Formula; Space group; System; Functional; Remark; Calculated band gap [eV]; experiment
HfZrO4; R-3m; -; HSE06@PBE; -; 5.54; -
MoHfSe2Te2; -; atomically thin sheet; AM05; -; 0.00; -
ordered Sn0.0625Si0.25Ge0.6875; Pm; biaxial ε∥ = +1%, (010) plane; GFN1-xTB (tight binding); -; 0.00; -
ordered Ga0.875Al0.125P; P3m1; -; HSE06@PBE; -; 2.13; -
alpha-cristobalite-like CO2; -; under an applied pressure of 4 GPa; PBE0@PBE; -; 9.79; -
ordered Mg0.5Zn0.5Ag3; P4/mmm; -; r2SCAN meta-GGA; -; 0.00; -
NaKP2O6; R3; -; r2SCAN meta-GGA; -; 5.06; -
AlTl2; I4/mmm; -; DFT (PBE); -; 0.00; -
MoRuGe2; P21; -; r2SCAN meta-GGA; -; 0.00; -
AlBN2; P-6m2; -; HSE06 hybrid DFT; -; 3.64; -
Bi2Cd3; Pn-3m; -; DFT (PBE); -; 0.00; -
Ta6CP5; P2/m; -; DFT (PBEsol); -; 0.00; -
ZnO; -; -; HSE06@PBE; -; 2.51; band gap 3.3 eV (hexagonal)
orthorhombic InLiS2; -; -; HSE06@PBE; -; 3.12; band gap 3.56 eV (295 K, optical transmittance)
NaMoS3; Pm-3m; at 1.5 GPa; rSCAN; -; 0.00; -
ZrHfY4O10; Amm2; biaxial ε∥ = +2.25%, (100) plane; HSE06@PBE; -; 5.70; -
ordered GaP0.5As0.5; P3m1; lattice fixed to that of In2PAs; PBE0; doubtful: the run may have ended in a false, metastable or unconverged electronic or spin state; 0.34; unstrained GaP0.5As0.5 (alloy, F-43m): band gap 2.05 eV
WHfO5; Pmm2; -; r2SCAN meta-GGA; -; 0.38; -
Ga2MgGeN4; I-4; +1.5% biaxial (001) strain at constant perpendicular cell length; HSE06@PBE; -; 3.02; -
antifluorite Li2O; -; biaxial ε∥ = +3.6%, (001) plane; GW (G0W0 from PBE); -; 6.95; unstrained Li2O (Fm-3m): band gap 8.0 eV
CoF2; P42/mnm; -; r2SCAN meta-GGA; -; 1.36; -
Cu3Pt; Pm-3m; lattice fixed to that of PtNi3; WC; -; 0.00; unstrained Cu3Pt (ordered L1_2, Pm-3m): band gap 0 eV (metallic, no gap)
brookite (TiO2); -; biaxial ε∥ = -1.6%, (010) plane; PBE0; -; 4.64; unstrained TiO2 (brookite, Pbca): band gap 3.2 eV (direct)
Pb2GeSi; C2/m; -; DFT (PBE); -; 0.00; -